First-principles data

- SbGaO2S (P4mm): DFT-PBEsol formation energy from the elements -1.25 eV atom⁻¹
- thoreaulite (Ta2SnO6), at 5 GPa: RS-DDH calculated bandgap energy 3.27 eV
- SrNiCl6 (R-3): PET-OMAD-S (machine-learned potential) lowest optical-branch frequency at the BZ center (negative for an imaginary mode) 66.42 1/cm
- LaRhSi2 (Cmcm), +2% uniaxial strain along [010], other dimensions held: r2SCAN-L DOS within ~0.2 eV of EF 0.536 states/eV per atom
- RbCeTe2 (R-3m): DFT-PBEsol net spin moment 0.25 μB per atom
- CsKTeSe (P3m1), [11-20] axis strained uniaxially by +1.2%: PBEsol0 calculated bandgap energy 2.09 eV
- TaPt5 (C2/m): EAM (force field) shear modulus (VRH average) 34.73 GPa, E_VRH 99.14 GPa, Poisson's ratio (Voigt–Reuss–Hill average) 0.427, polycrystalline longitudinal elastic wave velocity vl 3.645 km s⁻¹, polycrystalline transverse sound velocity 1.299 km s⁻¹, Debye characteristic temperature from elastic data 176.0 K
- Hf2V2CN3 (Cmmm): DFT-PBEsol formation energy from the elements -1.33 eV atom⁻¹
- Ga3AlBP5 (R3m): hybrid DFT (HSE06) calculated bandgap energy 1.51 eV
- NaSrRhF6 (P312), +2.4% biaxial strain in the (0001) plane, other dimensions held: DD-RSH-CAM calculated smallest direct gap 9.426 eV
- Nb5C4N (R-3m), at 5 GPa: DFT (r2SCAN) V/N 11.0 A^3/atom
- C5FeO5 (C2/c), biaxially strained by +2.4% in the (100) plane, cell otherwise fixed: r2SCAN+D3(BJ) elastic strain energy 1.125 meV atom⁻¹, mean biaxial stress (tension positive) 0.446 GPa
- Pt2PdTeSe5 (Cm): HSEsol calculated bandgap energy 0.00 eV
- cyclohexasulfur (sulfur), at 4 GPa: HSE06+D3 V/N 19.8 A^3/atom; vs experimental value: S (R-3) at ambient pressure: volume 24.10 Å³/atom (diffraction)
- CaLaGaPb (Amm2): hybrid DFT (HSE06) calculated bandgap energy 0.00 eV
- ScBiSeTe2 (R-3m): mBEEF calculated bandgap energy 0.24 eV
- In4Al2NAs5 (P3m1), -1% equibiaxial strain in (0001): DFT (r2SCAN) a-axis lattice constant 4.046 angstrom, lattice parameter c 20.19 angstrom, density 5.231 g/cm3, mean nearest-neighbour (NN) spacing 2.400 angstrom, shortest In–neighbor distance in the first coordination shell 2.397 angstrom, longest In bond length in the first coordination shell 2.643 angstrom
- CdZn7 (Fm-3m): DFT (r2SCAN) (remark: doubtful) density 7.672 g/cm3
- LaPd4Ag (F-43m): OFR2 formation energy from the elements -0.54 eV atom⁻¹
- SrSn2Se3 (Immm): DFT (LDA) electron band mass 0.16 m0
- TiRhAgAl (I-4m2): DFT (r2SCAN) V/N 15.2 A^3/atom
- Ni5SnP (P4/mmm): DFT-PBEsol calculated bandgap energy 0.00 eV
- La2SnI2 (R-3m): optPBE-vdW calculated bandgap energy 0.36 eV
- V2SnPt2Te10 (Cm): r2SCAN+D3(BJ) net spin moment 0.23 μB per atom
- Mn2SeTe (Cm): PET-OMat-S (machine-learned potential) shear modulus (VRH average) 12.02 GPa, E_VRH 32.37 GPa, Poisson's ratio (Voigt–Reuss–Hill average) 0.346, polycrystalline longitudinal elastic wave velocity vl 3.358 km s⁻¹, polycrystalline transverse sound velocity 1.628 km s⁻¹, Debye characteristic temperature from elastic data 177.4 K
- SnGeS4, two-dimensional structure: hybrid DFT (HSE06) electron affinity χ 5.30 eV
- hcp Ni (P63/mmc): MEAM (force field) shear modulus (VRH average) 94.71 GPa, E_VRH 243.1 GPa, total energy with respect to the face-centered cubic phase 20.68 meV atom⁻¹, Poisson's ratio (Voigt–Reuss–Hill average) 0.283, polycrystalline longitudinal elastic wave velocity vl 5.930 km s⁻¹, polycrystalline transverse sound velocity 3.260 km s⁻¹; vs experimental value: Ni (Fm-3m): Young's modulus 214 GPa (cold drawn), Poisson's ratio 0.3 (annealed), longitudinal speed of sound 5600 m/s, or 5.6 km/s (298 K), transverse speed of sound 2.98 km/s (polycrystal, ultrasonic); Ni (fcc, Fm-3m): shear modulus 75 GPa
- CrRh3 (Pm-3m), [111] axis strained uniaxially by +3.6%: PBEsol+DMFT maximum PM-phase persistent d-shell moment 2.248 Bohr magnetons, maximum short-time (τ = 0) d-shell moment 2.984 Bohr magnetons
- CdZn3Se3Te (R3m): PET-MAD-S 1.6+D3(BJ) (machine-learned potential) V/N 25.1 A^3/atom
- HfZrSe2Te2 (P-3m1): rev-vdW-DF2 DOS within ~0.4 eV of EF 0.273 states/eV per atom
- LiHg2TlTe4 (I-42m): r2SCANh calculated bandgap energy 0.85 eV
- MgHg5Se6 (R3): DFT-PBEsol V/N 28.5 A^3/atom